DFT results

Compound; Symmetry; Case; Functional; Remark; Mean atomic volume [Å^3/atom]; experiment
TiMo3S4Se4; P3m1; -; rVV10; -; 20.2; -
SrV2MoO8; C2/m; -; DFT (PBEsol); doubtful: it relaxed to a cell whose proportions differ from the given one's by over 8%; 14.8; -
Pd7Tl; Fm-3m; -; DFT-LDA; -; 14.9; -
Y4Ni2ZnGa; R-3m; -; hybrid DFT (HSE06); -; 21.2; -
NaCu3Se2; R-3m; -; DFT (r2SCAN); -; 17.8; -
AgPSe; Pnma; +0.8% biaxial strain parallel to (001); DFT (r2SCAN); -; 22.9; -
MgV2O4; Cmcm; -; PET-OMat-S (machine-learned potential); not the ground state; 10.2; MgV2O4 (Fd-3m): volume = 10.66 Å³/atom (diffraction)
Ce2RhGe; P21/m; -; DFT (PBEsol); -; 22.2; -
Zr3PdSi3; C2/m; -; DFT (PBEsol); -; 16.9; -
Re2AlGaSi2; Pmma; -; DFT (PBEsol); -; 13.5; -
CsCl-type CoFe; -; uniaxial strain ε = -0.8% along [001]; DFT (r2SCAN); -; 11.4; unstrained CoFe (Pm-3m): volume = 11.66 Å³/atom (diffraction)
CAsF5N2OTe2; P21/c; -; HSE06+D3; -; 16.9; -